Calculated properties

## zinc-blende GaAs (F-43m)
GW (G₀W₀@PBE) results
calculated energy gap: 0.92 eV
measured: band gap 1.42 eV (296 K, photoluminescence peak)